DFT results

According to DFT (PBE), Ba2SrV2O8 [R-3m] has a calculated band gap of 3.7 eV.

At the r2SCAN meta-GGA level, KLa2O9V3 [C2/m] shows a volume of 12 Å³/atom.

As measured, BaMnO3 (P63/mmc) has a volume of 13.03 Å³/atom (diffraction). According to r2SCAN meta-GGA, cubic BaMnO3 has a volume of 12 Å³/atom.

At the PBEsol, quasi-harmonic to first order level, Lu3N2O4Ta [P1] shows a mean linear thermal expansion at 300 K by PBEsol of 6.5 10⁻⁶/K, a mean linear thermal expansion from 300 to 1000 K by PBEsol of 7.5 10⁻⁶/K, a mean Grüneisen parameter at 300 K by PBEsol of 1.31 and a thermal pressure coefficient at 300 K by PBEsol of 3.20 MPa/K.

At the PBEsol against the same mixture level, CaSm4Ni2B6 [R-3m] (compare: mixture) shows an energy in PBEsol above the mixture of its competing phases of 24 meV per atom.

At the r2SCAN meta-GGA level, GdAu2Al [Fm-3m] shows a volume of 20 Å³/atom.

At the DFT (PBE) level, Ba3NiO4 [R-3c] shows a net magnetic moment of 0.2 μB/atom.

At the r2SCAN meta-GGA level, Ag2F8Na5 [Immm] shows a largest atomic moment of 0.38 μB, a magnetisation of 0.00 T and a lead of parallel spins over the best other order of -7 meV per magnetic atom.

At the RPBE level, CN2Ta2 [P-3m1] (compare: mixture) shows a volume in RPBE of 15.69 Å³ per atom and a formation energy in RPBE of -0.535 eV per atom.

At the r2SCAN meta-GGA level, Co2LiMn3O8 [C2/m] shows a net magnetic moment of 0.3 μB/atom.

According to r2SCAN meta-GGA, GaHSiSr [P-3m1] has a net magnetic moment of 0.0 μB/atom.

At the r²SCAN+U level, Cl6MnNaRb2 [P21/c] shows a volume of 27 Å³/atom.

According to r2SCAN meta-GGA, cubic Laves phase GdRh2 has a bulk modulus of 163 GPa.

At the HSE06+D3 level, LaBiS3 [Pnma] shows a calculated least direct gap of 2.12 eV, a density of 6.12 g/cm³ and an energy above competing phases of 68 meV/atom.

At the r²SCAN+U level, CuF7LiV [C2] (element: Li) shows an energy above rivals once emptied of Li of 107 meV per atom.

At the r2SCAN meta-GGA level, CdKScTe3 [Cmcm] shows a density of 4.85 g/cm³, an energy above competing phases of 45 meV/atom and a cohesive energy of 3.26 eV/atom.

At the HSE06 hybrid DFT level, LiNaO3Ti [C2] shows a calculated band gap of 5.0 eV.

At the HSE06 hybrid DFT level, NaLiLu2O4 [R3m] shows a calculated least direct gap of 5.04 eV, a density of 7.12 g/cm³ and an energy above competing phases of 39 meV/atom.

At the HSE06 hybrid DFT level, Cs2F6KRh [Fm-3m] shows a calculated band gap of 4.6 eV.

At the r²SCAN+rVV10 level, Cu2GaInSe4 [I-4] shows a volume of 23 Å³/atom.

According to r²SCAN+rVV10, ThTeSe [R-3m] has a density of 7.02 g/cm³, an energy above competing phases of 152 meV/atom and a cohesive energy of 5.52 eV/atom.

According to r2SCAN meta-GGA, O6ThZr2 [C2/c] has a formation energy of -3.8 eV/atom.

According to r²SCAN+rVV10, S2TiTl [R3m] has a volume of 21 Å³/atom.

As measured, MoTe2 (P21/m) has a formation enthalpy of -84 kJ/mol (powder, 298.15 K, quoted from O'Hare and Hope). At the r²SCAN+rVV10 level, 2H-MoTe2 shows a formation energy of -0.3 eV/atom.

At the r2SCAN meta-GGA level, Na2Bi [P-62c] shows a calculated band gap of 0.0 eV.

At the r²SCAN+U level, CoO7S2 [C2] shows a density of 3.21 g/cm³.

According to r2SCAN meta-GGA, CuGa6Th2 [Fm-3m] has a volume of 20 Å³/atom.

According to DFT (PBE), AsCa2H [R-3m] has a formation energy of -0.8 eV/atom.

At the r2SCAN meta-GGA level, B10Gd3W2 [P2/m] shows a formation energy of -0.5 eV/atom.

According to r2SCAN meta-GGA, Rb3Ni2O4 [Cmcm] has a largest atomic moment of 0.35 μB, a magnetisation of 0.07 T, a size of the spin polarisation at Fermi level of 100 % and a lead of parallel spins over the best other order of 0.0 meV per magnetic atom.

According to r2SCAN meta-GGA, LuAu [Pnma] has a bulk modulus of 100 GPa.

According to r2SCAN meta-GGA, BeOs2Ta [Fm-3m] has a calculated band gap of 0.0 eV.